Calculated properties

Q: What does HSE06 give for V [Im-3m] (+2.25% uniaxial strain along [111])?
A: The cell volume per atom is 13 Å³/atom.
In the lab, unstrained V (Im-3m) shows a volume of 13.94 Å³/atom (diffraction).

Q: What does HSE06 give for TiAu6Zn [P4/mmm] (remark: doubtful: it relaxed to a cell whose proportions differ from the given one's by over 8%)?
A: The cell volume per atom is 17 Å³/atom.

Q: What does SevenNet-l3i5 (machine-learned potential) give for Pd2NiSn4 [R-3m]?
A: The cell volume per atom is 21 Å³/atom.

Task: estimate the PET-MAD-S 1.6 (machine-learned potential) result for Al3P2As [P3m1] (under 4 GPa pressure).
Answer: cell volume per atom 20 Å³/atom

Q: What does PBEsol give for V3Rh3Co2 [Immm] (under 4 GPa pressure)?
A: The cell volume per atom is 12 Å³/atom.

Q: What does r2SCAN give for Al4SSe5 [C2/m]?
A: The cell volume per atom is 21 Å³/atom.

Task: estimate the rev-vdW-DF2 result for ScBr2I [C2/m] (under biaxial strain of -2.4% in the (001) plane).
Answer: cell volume per atom 32 Å³/atom

Q: What does rev-vdW-DF2 give for Ta2MoS4Se2 [P-6m2]?
A: The cell volume per atom is 20 Å³/atom.